DFT results

We ran DFT-PBEsol on FrCsAgAlCl6 (space group F-43m) and found that its theoretical band gap is 2.06 eV.

When Li2MgGeSe3S (space group P1) is calculated with DFT (r2SCAN), the theoretical band gap is 2.64 eV.

When RbSnP (space group P3m1) is calculated with hybrid DFT (HSE06), the theoretical band gap is 1.18 eV.

When PtNi5 (space group P4/mmm) is calculated with HSEsol, the theoretical band gap is 0.00 eV.

When Zr2Rh2AsP (space group P-4m2) is calculated with DD-RSH-CAM, the theoretical band gap is 1.58 eV.

When Sc2CuAgSn2S6 (space group Cm) is calculated with GW (G0W0 from r2SCAN), the theoretical band gap is 1.51 eV.

When B3NP2 (space group Imm2) (-3% uniaxial strain along [010]) is calculated with GLLB-SC, the theoretical band gap is 1.24 eV.

When Ca2CdI6 (space group C2/m) is calculated with HLE17, the theoretical band gap is 3.10 eV.

We ran DFT (r2SCAN) on In2Ga2SbAs3 (space group P4mm) and found that its theoretical band gap is 0.00 eV.

When YCr2SiP (space group I4mm) is calculated with DFT-PBEsol (remark: not the ground state), the theoretical band gap is 0.00 eV.

When ordered Mg0.125Zn0.875O (space group P3m1) ((0001) plane strained biaxially by -1.5%) is calculated with hybrid DFT (HSE06), the theoretical band gap is 2.81 eV.

When AgAuSn (space group I4mm) is calculated with DFT (LDA), the theoretical band gap is 0.00 eV.

We ran AM05 on ordered Mg0.75Zn0.25O (space group C2/m) ((100) plane strained biaxially by +1.5%) and found that its theoretical band gap is 3.16 eV.

We ran DFT-PBEsol on KZn2BS3Cl2 (space group R32) and found that its theoretical band gap is 3.03 eV.

We ran hybrid DFT (HSE06) on BaPt2P4 (space group Immm) and found that its theoretical band gap is 0.00 eV.

We ran hybrid DFT (HSE06) on ZnIn2SnN4 (space group I-4) and found that its theoretical band gap is 0.85 eV.

We ran hybrid DFT (HSE06) on ordered Mg0.5Zn0.5O (space group R3m) ((0001) plane strained biaxially by -0.5%) and found that its theoretical band gap is 3.19 eV. As measured, Mg0.5Zn0.5O (alloy, P63mc) has a band gap of 4.5 eV (film).

We ran hybrid DFT (HSE06) on CdGa2S4 (space group P-42m) and found that its theoretical band gap is 2.89 eV. Experiment gives CdGa2S4 (I-4) a band gap of 3.44 eV.

When ZrTe (space group P-6m2) ((10-10) plane strained biaxially by +0.8%) is calculated with DFT (r2SCAN), the theoretical band gap is 0.00 eV.

We ran hybrid DFT (HSE06) on Sc2RuIn (space group P4/mmm) (at 1 GPa) and found that its theoretical band gap is 0.00 eV.

We ran hybrid DFT (HSE06) on Ni3In2Ag (space group P6/mmm) and found that its theoretical band gap is 0.00 eV.

We ran hybrid DFT (HSE06) on HfTa2VC3 (space group R3m) and found that its theoretical band gap is 0.00 eV.

When TiSiO4 (space group Cmmm) (in the SnSiO4 lattice) is calculated with revPBE0, the theoretical band gap is 3.35 eV.

When Ag2Pb2Se3 (space group C2/m) is calculated with r2SCAN+SOC, the theoretical band gap is 0.21 eV.